Computed values

Compound & Symmetry & Case & Functional & Result & lab value \\
\hline
FeSbS & P21/c & - & r²SCAN+rVV10 & magnetization M 0.00 μ_B/atom & - \\
Zn7IrO4(O2)6 & P1 & - & DFT-r2SCAN & K$_0$ 154 GPa & - \\
NbPd$_6$Cd(001) & No. 123 & - & DFT-r2SCAN & E$_{surf}$ 1.35 J m⁻² & - \\
Er3InN & Pm-3m & (100) surface & DFT-r2SCAN & NH$_3$ adsorption energy ΔE$_{ads}$ in the molecular state from r2SCAN -0.96 eV & - \\
Sc$_8$OsAu$_2$ & No. 12 & temperature: 300, doping: 20 & scattering in proportion to the density of states in r²SCAN with spin-orbit coupling & Seebeck coefficient α with DOS-proportional scattering at an n-type carrier density of 10²⁰ cm⁻³ and 300 K 20 μV/K; p-type Seebeck coefficient S (10²⁰ cm⁻³, 300 K, DOS-proportional scattering) 19 μV/K & - \\
VFe$_3$Si$_2$ & No. 12 & - & DFT-r2SCAN & K$_0$ 231 GPa & - \\
In$_2$AsTe & No. 123 & - & r²SCAN+rVV10 & crystallographic density D$_x$ 6.90 g/cm³; energy relative to competing phases 158 meV atom⁻¹; E$_{coh}$ per atom 2.96 eV/atom; DOS at the Fermi level 0.22 per eV per atom & - \\
Li$_2$ZnSnTe$_4$ & No. 121 & - & r²SCAN+rVV10 & K$_0$ 31 GPa & - \\
VO$_2$(M) & - & - & r²SCAN+U+rVV10 & K$_0$ 224 GPa & bulk modulus = 213 GPa (monoclinic M1, 300 K, high-pressure powder XRD) \\
Sr$_4$Ir$_6$O$_{19}$(100) & No. 197 & - & DFT-r2SCAN & E$_{surf}$ 1.03 J m⁻² & - \\
ZrGeSb & No. 129 & - & r²SCAN, harmonic & softest optical mode frequency at the Γ point (r2SCAN, negative for an unstable mode) 97 cm⁻¹; r2SCAN maximum zone-center phonon frequency without the nonanalytic correction 213 cm⁻¹; DFT (r2SCAN) frequency of the lowest-lying period-doubling lattice mode (imaginary taken as negative) 56 cm⁻¹; largest-magnitude imaginary frequency in the r2SCAN phonon spectrum (shown as negative, 0 if none) 0 cm⁻¹; maximum phonon frequency (r2SCAN) 218 cm⁻¹; ⟨ω$_{ph}$⟩ (r2SCAN) 150 cm⁻¹ & - \\
SrMnSb$_2$ & No. 129 & - & r²SCAN+rVV10 & enthalpy of formation -0.76 eV/atom & - \\